DFT results

Within PBEsol+DMFT, TiPt$_2$SSe$_5$ in Cm is found to have a maximum long-time d-shell magnetic moment in the paramagnetic phase of 0.000 Bohr magnetons and a largest instantaneous d-shell moment m$_{inst}$ of 1.470 Bohr magnetons.
Within HSE06, Cu$_2$CdSiS$_2$Se$_2$ in C2 is found to have a theoretical band gap E$_g$ of 1.89 eV.
Experimentally, C8H12Cl4N4O2V2 (P-1) at ambient pressure has a volume of 13.76 Å³/atom (120 K, diffraction). C$_8$H$_{12}$Cl$_4$N$_4$O$_2$V$_2$ in P$\bar{1}$ (at 2 GPa) was studied in r²SCAN+D3(BJ), where its atomic volume equals 11.3 Å³ per atom.
Within PBEsol, Ga$_3$Al$_5$PAs$_7$ in R3m (at 3 GPa) is found to have a theoretical band gap E$_g$ of 1.09 eV.
As measured, unstrained Nb3B4 (Immm) has a volume of 10.97 Å³/atom (diffraction). Within PET-OMat-S (machine-learned potential), Nb$_3$B$_4$ in Immm (+1% biaxial strain in the (100) plane) is found to have an atomic volume of 10.8 Å³ per atom.
Within r2SCAN, TiPt$_2$Al$_4$ in R$\bar{3}$m (+0.75% biaxial strain in the (11-20) plane) is found to have an atomic volume of 15.9 Å³ per atom.
Pb2CdBr6 in P-31m (-0.5% uniaxial strain along [11-20]) was studied in r²SCAN+rVV10, where its theoretical direct gap E$_g$,dir equals 3.172 eV.
Within PET-MAD-S 1.6 (machine-learned potential), ScB$_3$N$_4$ in P$\bar{4}$3m is found to have a G$_H$ of 90.67 GPa, an E$_{Hill}$ of 243.2 GPa, an elastic stiffness constant C$_{11}$ of 399.9 GPa, an elastic stiffness constant C$_{12}$ of 182.7 GPa, an elastic stiffness constant C$_{44}$ of 80.37 GPa and a Poisson's ratio (Hill) of 0.341.
Sb$_6$S$_4$Se$_2$Te$_3$ in Cm was studied in r²SCAN+D3(BJ), where its effective mass of electrons equals 0.29 mₑ.
FeCoPd$_6$ in P4/mmm (at 5 GPa) was studied in PBEsol, where its mean density of states in a window of roughly ±0.2 eV centred on E$_F$ equals 1.290 states/eV per atom, its spin polarization near the Fermi level equals -60.83 % and its largest atomic spin magnetic moment equals 3.241 Bohr magnetons.
NaLiTiF$_6$ in P312 was studied in PBEsol, where its atomic volume equals 11.5 Å³ per atom.
CaLaNi$_4$Ge$_4$ in P4/mmm was studied in MACE-MPA-0 (machine-learned potential), where its B$_0$ equals 89 GPa.
Within PET-OMat-S (machine-learned potential), Pd$_4$AgAu$_2$ in C2/c is found to have an atomic volume of 16.3 Å³ per atom.
La$_2$PdAuO$_6$ in R$\bar{3}$ was studied in r2SCAN, where its mass per unit volume equals 8.364 g cm⁻³, its mean nearest-neighbour distance equals 2.130 Å, its unit-cell parameter a equals 5.907 Å, its c-axis lattice parameter equals 13.35 Å and its Au-site bond length averaged over the 6 nearest neighbours equals 2.184 Å.
Within revTPSS, FePdP in P4/nmm is found to have a reflectivity R(λ = 589 nm) of 47.07 %, a 589 nm refractive index of 3.335, an optical extinction coefficient at a wavelength of 589 nm of 2.532, a 193 nm refractive index of 2.033 and an optical extinction coefficient at a wavelength of 193 nm of 1.569.
SnAu$_2$F$_8$ in P$\bar{1}$ was studied in HSE06+D3(BJ), where its theoretical band gap E$_g$ equals 2.99 eV.